Simulation summary

Compound; Space group; System; Theory; Result; lab value
Sr2GaAl2Ge; Pmm2; biaxially strained by +1.5% in the (100) plane, cell otherwise fixed; PBEsol; "D(E) averaged from about 0.2 eV below to about 0.2 eV above EF 0.358 states/eV per atom; E_strained − E_unstrained 3.504 meV atom⁻¹; mean in-plane stress (negative in compression) 1.586 GPa"; -
L10 titanium aluminide; -; -; r2SCAN; "volumetric mass density 3.870 g/cm^3; mean distance to the closest neighbouring atom 2.810 Å; a-axis lattice constant 2.810 Å; cell length c 4.066 Å; shortest Al nearest-neighbor distance 2.810 Å"; "TiAl (tetragonal P4/mmm): a = 2.831, c = 4.067 Å (phase in multiphase Ta-doped Ti-Al alloy, XRD Rietveld refinement); TiAl (γ, P4/mmm): density = 3.83 g/cm³"
AlB2N3; Fmm2; -; r2SCAN; CBM effective mass 0.64 mₑ; -
AuCr2CoO4; C2/m; -; PBE; average Co-site bond length (2 nearest neighbors) 1.931 Å; -
SrCaCo2O5; Pmmm; (001) biaxial strain, ε = -0.8%; PBEsol; "D(E) averaged from about 0.2 eV below to about 0.2 eV above EF 0.628 states/eV per atom; spin polarisation of the electronic states near the Fermi level -86.79 %; largest atomic spin magnetic moment 2.007 μB; E_strained − E_unstrained 1.396 meV atom⁻¹; mean in-plane stress (negative in compression) -2.417 GPa"; -
In2GaAl2Sb5; R3m; -; PBEsol; mean atomic volume 31.2 Å³ per atom; -
Ba2SnTiO6; P4/mmm; Pmm2 starting configuration; rigid-ion Morse (force field); structural energy difference relative to the P4/mmm form 0.00 meV atom⁻¹; -
demicheleite-(Br) (bismuth sulfide bromide); -; ε_[001] = -2.4%, uniaxial; PBE+D3(BJ); "a-axis lattice constant 8.216 Å; b-axis lattice constant 4.087 Å; cell length c 9.484 Å; volumetric mass density 6.695 g/cm^3; mean distance to the closest neighbouring atom 2.764 Å; shortest Br–neighbor distance in the first coordination shell 3.036 Å"; "BiSBr (Pnma): a = 8.02, b = 4.01, c = 9.7 Å (diffraction, on the paper's own axes); unstrained BiSBr (Pnma): density = 6.83 g/cm³ (298 K, X-ray)"